AgCl (silver chloride) (space group P63mc) / DFT (PBEsol) / volume per atom: 25.5 Å³/atom [measured: AgCl (Fm-3m): volume 21.33 Å³/atom (diffraction)]
anticotunnite sodium sulfide / PBE+D4 / volume per atom: 21.1 Å³/atom [measured: Na2S (Fm-3m): volume 23.39 Å³/atom (diffraction)]
WMoC (space group P3m1), [1-100] axis strained uniaxially by -4.5% / PET-OMat-S (machine-learned potential) / volume per atom: 12.4 Å³/atom
Na3SbS4 (space group I-43m) / LAK / volume per atom: 23.5 Å³/atom [measured: Na3SbS4 (P-421c): volume 23.39 Å³/atom (diffraction)]
Sc4YAlN6 (space group C2/m) / SevenNet-l3i5 (machine-learned potential) / volume per atom: 11.6 Å³/atom
TiNbO4 (space group Pmma), [010] axis strained uniaxially by -0.75% / DFT (PBEsol) / volume per atom: 17.9 Å³/atom
L12 Fe3Ni (space group Pm-3m) / PET-OMat-S (machine-learned potential) / volume per atom: 11.6 Å³/atom
CoSnO3 (cobalt metastannate) (space group R-3) / r2SCAN meta-GGA / volume per atom: 11.4 Å³/atom
Na (sodium) (space group Im-3m) / r2SCAN meta-GGA / volume per atom: 38.5 Å³/atom [measured: volume 37.98 Å³/atom (78 K, diffraction)]
Na2HCl (space group R-3m), -0.8% biaxial strain in the (0001) plane / DFT (PBEsol) / volume per atom: 18.1 Å³/atom
In4AlP3Sb2 (space group Cm) / PET-OMat-S+D3(BJ) (machine-learned potential) / volume per atom: 27.6 Å³/atom
HfVNiSi2 (space group I-4m2) / DFT (PBEsol) / volume per atom: 14.3 Å³/atom
ZrSiC2 (space group R3m), (0001)-plane biaxial strain: +1.5% / PET-OMat-S (machine-learned potential) / volume per atom: 13.8 Å³/atom
Pd2Si (palladium silicide) (space group Fm-3m) / r2SCAN meta-GGA / volume per atom: 15.4 Å³/atom [measured: Pd2Si (P-62m): volume 13.94 Å³/atom (diffraction)]
Hf2ZrCN2 (space group C2), C2 ordering / PET-OMat-S (machine-learned potential) / volume per atom: 12.1 Å³/atom
MnVO4 (space group P21/c) / MACE-MPA-0 (machine-learned potential) / volume per atom: 10.7 Å³/atom
AuCuSn2 (space group P-3m1), (0001)-plane biaxial strain: +3% / DFT (PBEsol) / volume per atom: 21.2 Å³/atom
CoSe (cobalt(II) selenide) (space group P63/mmc) / r2SCAN meta-GGA / volume per atom: 14.4 Å³/atom [measured: volume 15.12 Å³/atom (diffraction)]
CuScGaO4 (space group R3m) / SevenNet-l3i5 (machine-learned potential) / volume per atom: 11.6 Å³/atom
YInAl2N4 (space group R3m) / PET-OMAD-S+D3(BJ) (machine-learned potential) / volume per atom: 10.6 Å³/atom
K2MgMnF6 (space group C2/m) / PET-OMat-S+D3(BJ) (machine-learned potential) / volume per atom: 14.1 Å³/atom
Sb2Te3 (space group R-3m), -1.5% uniaxial strain along [11-20] / PET-OMAD-S+D3(BJ) (machine-learned potential) / volume per atom: 29.5 Å³/atom [measured: unstrained Sb2Te3 (R-3m): volume 31.97 Å³/atom (302 K, diffraction)]
Ir2PtNiSi4 (space group Pm), (100)-plane biaxial strain: -1% / SevenNet-0 (machine-learned potential) / volume per atom: 14.1 Å³/atom
Si5CGe4 (space group R3m), [0001] axis strained uniaxially by -2% / r2SCAN meta-GGA / volume per atom: 18.8 Å³/atom